Crystal  Symmetry  System  Method  Remark  Maximum zone-center phonon frequency (no LO-TO splitting) [cm-1]  experiment
NbHfCo4Si4  Cmmm, #65  -  DFT (PBEsol)  without LO-TO splitting  550  -
Ti2Se  P6_3/mmc, #194  on the lattice of Zr2Se  DFT (r2SCAN)  without LO-TO splitting  224  -
AsPO2F6  P-1, #2  at 4 GPa  r²SCAN+D3(BJ)  without LO-TO splitting  1209  -
Sn4CO  P2/m, #10  -  DFT (r2SCAN)  without LO-TO splitting  436  -
AlMoTaTi  F-43m, #216  -  PET-OMAD-S (machine-learned potential)  without LO-TO splitting  333  -
SnHg2SiP4  I-4, #82  -  DFT (r2SCAN)  without LO-TO splitting  450  -
MgCu2S2  R-3m  -  DFT (PBEsol)  without LO-TO splitting  348  -
AlWMo2  Fm-3m, #225  -  PET-OMAD-S (machine-learned potential)  without LO-TO splitting  330  -
IrLa2Ca  R3m, #160  at 4 GPa  hybrid DFT (HSE06)  without LO-TO splitting  151  -
zinc blende LaN  -  -  DFT (r2SCAN)  without LO-TO splitting  331  -
L12 Pd3Ti  -  +1.5% biaxial strain in the (111) plane, other dimensions held  SevenNet-l3i5 (machine-learned potential)  without LO-TO splitting  205  -
W2Se3Te  P3m1, #156  -  rVV10  without LO-TO splitting  283  -
A15 OsNb3  -  -  PET-OMAD-S (machine-learned potential)  without LO-TO splitting  288  -
Bi4As2Se3  P-3m1, #164  -2% uniaxial strain along [1-100]  HSE06+D3  without LO-TO splitting  188  -
SnS2  Fd-3m  -3.6% uniaxial strain along [001], other dimensions held  DFT (LDA)  without LO-TO splitting  328  unstrained SnS2 (P-3m1): highest zone-centre phonon = 339 cm⁻¹ (single crystal, room-temperature far-infrared reflectivity)
FeVNb  Imma, #74  -  hybrid DFT (HSE06)  without LO-TO splitting  418  -